1. Sc4In2N3Sb3 [P3m1, no. 156]: r2SCAN+rVV10 density of states within about 0.4 eV of the Fermi level 0.402 states/eV per atom
2. SnAgNi2 [F-43m, no. 216]: PBEsol density of states within about 0.2 eV of the Fermi level 0.636 states/eV per atom, mean Fermi velocity 5.599 10⁵ m/s
3. K3LiCr2O8 [P-3m1]: PBE formation energy -2.04 eV/atom
4. AlTaO4 [P-1], P-1 order with 53% unlike pairs: MACE-MPA-0 (machine-learned potential) volume 12.2 Å³/atom; vs measured: AlTaO4 (C2/m): volume 11.73 Å³/atom (diffraction)
5. Sn3Ge2Pb9 [R3m, no. 160]: PBE density 7.138 g/cm³, mean distance to the nearest neighbour 2.893 Å, lattice constant a 4.783 Å, lattice constant c 83.35 Å, mean distance from the Pb site to its 4 nearest neighbours 2.983 Å
6. GaCu2ScO4 [P-3m1, no. 164], under an applied pressure of 6 GPa: r²SCAN mean electron effective mass 0.50 m_e
7. TiMg2SiO6 [R3, no. 146], +3% [0001] uniaxial strain: PBE0 computed smallest direct gap 5.925 eV
8. HgPbSSe [P3m1, no. 156]: PET-MAD-S 1.6 (machine-learned potential) formation energy -0.35 eV/atom
9. SnPbO2Te [I4mm, no. 107]: SevenNet-l3i5 (machine-learned potential) formation energy -0.92 eV/atom
10. PtSbSe3 [C2/m, no. 12], lattice fixed to that of PtSbTe3: vdW-DF2 (remark: doubtful) density of states within about 0.2 eV of the Fermi level 0.330 states/eV per atom
11. MoSeTe [Pm, no. 6]: r²SCAN (remark: doubtful: it includes the strain energy of another functional's geometry) formation energy -0.50 eV/atom
12. tetragonal barium titanate, +1.5% isotropic strain within the (001) plane: PBEsol (remark: doubtful) birefringence (extraordinary less ordinary index) -0.077; vs measured: unstrained BaTiO3 (tetragonal, P4mm): size of the birefringence 0.055 (single crystal, at 589 nm, 298 K, optically negative, nc < na)
13. CdPbS2 [P3m1, no. 156]: PBEsol mean electron effective mass 0.39 m_e
14. PdCoNi2 [P4/mmm, no. 123]: PBE density 9.707 g/cm³, mean distance to the nearest neighbour 2.500 Å, lattice constant a 2.599 Å, lattice constant c 7.162 Å, mean distance from the Ni site to its 13 nearest neighbours 2.633 Å
15. InAl3AsSb3 [Cm]: PET-OMat-S (machine-learned potential) volume 29.8 Å³/atom
16. W2GeSi3 [Imma], at 1.5 GPa: PBE density of states within about 0.4 eV of the Fermi level 0.170 states/eV per atom
17. γ-copper(I) bromide: GW (G0W0@PBE) computed smallest direct gap 1.083 eV; vs measured: band gap 3.07 eV
18. SbB5N6 [P-6m2, no. 187]: LDA (remark: doubtful: it includes the strain energy of another functional's geometry) formation energy 0.44 eV/atom
19. Nb2ZrPb3O9 [Pmm2, no. 25]: PBE formation energy -2.16 eV/atom
20. Ba2ZrTiO6 [Fm-3m], -1% biaxial strain in the (001) plane: rigid-ion Morse (force field) lowest optical phonon at the zone centre (negative if imaginary) 121.3 cm⁻¹
21. SnHg2Se2Te [I4/mmm, no. 139]: LDA density of states within about 0.2 eV of the Fermi level 0.297 states/eV per atom
22. PdNi3Ge4 [Pm], -2.4% biaxial strain in the (010) plane: optB86b-vdW density of states within about 0.2 eV of the Fermi level 0.288 states/eV per atom
23. ordered Ge0.75Sn0.25 [P-4m2, no. 115], +2.4% [110] uniaxial strain: PBE mean transverse strain -0.652 %
24. Ni3Fe [I4/mmm], +2.4% biaxial strain in the (001) plane: EAM (force field) energy relative to the unstrained cell 11.50 meV/atom, mean in-plane stress, positive in tension 6.283 GPa